First-principles data

Crystal	Space group	System	Theory	Remark	Magnetic moment per atom [μB per atom]	lab value
Bi2FeAlO6	R3, no. 146	-	TPSS	not the ground state	0.50	-
CoNiGeSi	Pmm2, no. 25	-2.25% uniaxial strain along [100]	PBE	-	0.11	-
NiO8Cl2	-	sheet	r2SCAN	-	0.18	-
TiCrSi4	P2, no. 3	-	PBE	-	0.00	-
CaRuO3	I4/mcm, no. 140	-	PBE	-	0.37	-
Ag2CrF6	P-3m1, no. 164	-	PBE+U	-	0.22	-
MoIrCoNi	Pmmm, no. 47	on the lattice of NbIrCoNi	LDA	-	0.00	-
Mn4InAlB4	Cmmm	+0.75% shear strain between [001] and [100]	PBEsol	-	0.10	-
CsGdZnTe3	P2_1/m, no. 11	-	PBE+U	-	0.00	-
Fe2Ni	P-3m1, no. 164	-	LDA	-	1.74	-
CoMnV2O7	C2, no. 5	-	HSE06	-	0.73	-
CrFePtNi	Pmm2	+1.5% biaxial strain in the (100) plane	r2SCAN	-	0.03	-
ordered Zr0.5Ti0.5VO4	C222, no. 21	-1.5% uniaxial strain along [100]	LDA	-	0.16	-
Mn3AlC	Pm-3m, no. 221	-	WC	-	0.73	saturation moment per atom = 0.726 μB (powder, 77 K, Faraday balance)
Ge2VSbTe5	P3m1, no. 156	-0.8% biaxial strain in the (0001) plane	rev-vdW-DF2	-	0.23	-
ilmenite TiFeO3	R-3	-	HSE06	-	0.80	-
Ru5Co4Ni	P4/mmm, no. 123	on the lattice of Fe5Co4Ni	PBEsol	doubtful	0.53	-
NiZnGeO4	Pnma, no. 62	-	PBE+U	-	0.00	-
RuCo	R-3m, no. 166	-	r2SCAN	-	0.00	-
PdRuCo8	P2/m, no. 10	-2% biaxial strain in the (010) plane	PBEsol	-	1.28	-
RuCo5Cu	P-6m2	-	PBE	-	1.05	-
NiAuCo2In2	P3m1, no. 156	-	PBEsol	-	0.28	-
FeZnAsCl	Cm	+1.2% biaxial strain in the (001) plane	PBE+D3(BJ)	-	0.00	-
Zn4BiVO8	C2/m, no. 12	-	r2SCAN	-	0.01	-